Calculated properties

1. Al6 Co1 Ni2 Ru3 (space group I4/mmm), neutral Al-on-Ru antisite (site 2 of 2), 24 atoms/cell: DFT (PBEsol) near-Fermi-level density of states (DOS, window half-width ≈ 0.4 eV) 0.368 states/eV per atom
2. Cs2 K4 Pd1 Pt3 Rb2 Te8 (space group P1): MACE-MPA-0 (machine-learned potential) bulk modulus 21 GPa
3. Mn8 Nb1 Ru3 (space group P3m1), neutral Mn-on-Ru antisite (next to 12 Mn, 1 Nb and 3 Ru), 36-atom supercell, referenced to the pure elements: r2SCAN+rVV10 (remark: doubtful: the cells may be in different spin or electronic states, so their differences needn't come from the stated change) defect formation enthalpy ΔH$_f$ -1.00 eV
4. (100)-oriented Pt7 Rh3 surface (space group C2/m), 20.6 Å thick: DFT (PBEsol) work function φ 5.03 eV
5. F6 In1 Sb1 V1 (space group P3), neutral vacant F site (2-fold site), 27-atom supercell, referenced to the pure elements: DFT (r2SCAN) (remark: doubtful: it includes the strain energy of another functional's geometry) defect formation enthalpy ΔH$_f$ 4.26 eV
6. ordered In$_{0.625}$Ga$_{0.375}$Te (space group I4/mmm): DFT (r2SCAN) near-Fermi-level density of states (DOS, window half-width ≈ 0.4 eV) 0.391 states/eV per atom
7. Cd1 Te3 Zn2 (space group Cmc2$_1$), As-on-Te substitution (next to 1 Cd and 3 Zn), sublattice concentration 1/18: hybrid DFT (HSE06) computed HOMO-LUMO gap 0.000 eV
8. Ir2Cu3Al3 (space group P3m1), (11-20) surface, 10.4 Å film: r2SCAN+SOC (remark: doubtful: it includes the strain energy of another functional's geometry) surface energy per unit area 1.71 J m⁻²
9. Ni1 Pd1 Sn4 (space group P2$_1$/c): BEEF-vdW near-Fermi-level density of states (DOS, window half-width ≈ 0.4 eV) 0.381 states/eV per atom
10. ordered CdS$_{0.75}$Se$_{0.25}$ (space group C2/m): DFT (r2SCAN) computed VBM–CBM gap 0.37 eV
11. Ti4SnSiN2 (space group P-6m2): vdW-DF3-opt1 near-Fermi-level density of states (DOS, window half-width ≈ 0.4 eV) 0.580 states/eV per atom
12. ScZr4 (space group C2/m), neutral Zr interstitial, 30-atom cell: DFT (PBEsol) near-Fermi-level density of states (DOS, window half-width ≈ 0.4 eV) 1.278 states/eV per atom
13. (11$\bar{2}$0)-oriented Ag1 In2 Ni2 surface (space group P$\bar{3}$m1), 8.6 Å thick: hybrid DFT (HSE06) work function φ 4.40 eV
14. Be1 Ge1 Te4 Tl2 (space group I$\bar{4}$2m): DFT (PBEsol) elastic tensor component C$_{44}$ 16.56 GPa, Poisson's ratio (Voigt–Reuss–Hill average) 0.280, polycrystalline longitudinal elastic wave velocity v$_l$ 2.639 km/s, speed of sound (shear waves, polycrystal) 1.460 km/s, Debye temperature (elastic) 158.8 K, directional harmonic mean hole mass ⟨1/m$_h$*⟩⁻¹ 0.556 m_0
15. (101)-oriented Co2 Ge2 Sm1 surface (space group I4/mmm), 3.7 Å thick: DFT (PBEsol) work function φ 4.65 eV
16. Au5In2Sb2 (space group P-3m1), (10-11) surface, 13.7 Å film: DFT (r2SCAN) mean nearest-neighbor separation 2.765 angstrom, extent of the slab's atomic coordinates along the surface normal 11.92 angstrom, shortest interatomic contact 2.712 angstrom
17. (100)-oriented ordered In$_{0.4}$Al$_{0.6}$Sb surface (space group I$\bar{4}$m2), 8.9 Å thick: hybrid DFT (HSE06) computed VBM–CBM gap 1.25 eV
18. Nd1 Te3 (space group Cmcm), 2D sheet, 1-layer: rVV10 mean nearest-neighbor separation 3.200 angstrom, thickness d from the bottommost to the topmost atom 9.425 angstrom, lattice constant a 4.440 angstrom
19. CaWO4 (space group C2/c), Sb substituting for W, 1 in 4: DFT (r2SCAN) (remark: doubtful) lattice constant a 7.388 angstrom, lattice parameter b 11.22 angstrom, c-axis lattice parameter 5.222 angstrom, lattice volume change on a per-atom basis -0.253 %
20. Co5 Ir3 Rh1 (space group Imm2): MACE-MPA-0 (machine-learned potential) shear modulus (VRH average) 137.3 GPa, polycrystalline Young's modulus (Hill) 347.7 GPa, ω$_{max}$(Γ) of the simulation cell 212.0 1/cm, RhCo$_8$–RhIr$_8$ mixing energy (I4/mmm endmembers as reference) 37.46 meV per atom, Poisson's ratio (Voigt–Reuss–Hill average) 0.266, polycrystalline longitudinal elastic wave velocity v$_l$ 5.514 km/s
21. Cu2 In2 Sb1 (space group C2/m), Pt-on-Cu substitution, sublattice concentration 1/12: hybrid DFT (HSE06) near-Fermi-level density of states (DOS, window half-width ≈ 0.4 eV) 0.328 states/eV per atom
22. (110)-oriented Ag1 Ba1 S2 Sc1 Se1 surface (space group Cmcm), 3.8 Å thick: MS-B86bl electron affinity 2.92 eV
23. L10 MnAl, Fe-on-Mn substitution, sublattice concentration 1/16: DFT (PBEsol) (remark: doubtful: it relaxed to a cell whose proportions differ from the given one's by over 8%) near-Fermi-level density of states (DOS, window half-width ≈ 0.4 eV) 0.603 states/eV per atom, spin polarization near the Fermi level -43.33 %, total magnetic moment per cell 35.29 μB, maximum site-projected spin moment 2.318 μB
24. (010)-oriented O3 Pd1 Ra2 surface (space group Immm), 8.2 Å thick: PET-MAD-S 1.6 (machine-learned potential) surface energy per unit area 1.00 J m⁻²
25. ordered Si$_{0.5}$Ge$_{0.5}$ (space group P1), neutral vacant Si site (site 4 of 7), 28 atoms/cell: DFT (r2SCAN) average outward relaxation of the first-neighbor shell around the defect -0.174 angstrom, largest displacement of a host atom 0.260 angstrom
26. Be1 Cd1 Se2 (space group Pna2$_1$): DFT (PBEsol) effective mass of electrons 0.16 m_0
27. ordered MoGe$_{0.5}$Si$_{1.5}$ (space group P4mm): DFT (PBEsol) elastic tensor component C$_{33}$ 471.1 GPa, elastic tensor component C$_{44}$ 192.8 GPa, Poisson's ratio (Voigt–Reuss–Hill average) 0.170, polycrystalline longitudinal elastic wave velocity v$_l$ 7.929 km/s, speed of sound (shear waves, polycrystal) 5.002 km/s, Debye temperature (elastic) 685.0 K
28. (10$\bar{1}$0)-oriented Ba1 O1 surface (space group P6$_3$/mmc), 15.6 Å thick: DFT (PBEsol) surface energy per unit area 0.47 J m⁻²
29. ordered TiMnCoSn$_{0.25}$Ge$_{0.75}$ (space group P$\bar{4}$3m): hybrid DFT (HSE06) computed VBM–CBM gap 1.14 eV
30. Ti4Cr2C3N3 (space group P3m1): DFT (r2SCAN) near-Fermi-level density of states (DOS, window half-width ≈ 0.4 eV) 0.267 states/eV per atom, spin polarization near the Fermi level 11.07 %, maximum site-projected spin moment 2.591 μB
31. Si4 Ta1 W1 (space group P4/mmm): hybrid DFT (HSE06) computed VBM–CBM gap 0.00 eV
32. KLaS2 (space group R-3m): r2SCAN+D3(BJ)-ATM average volume per atom 28.7 Å3/atom [lab value: volume = 28.79 Å³/atom (300 K, diffraction)]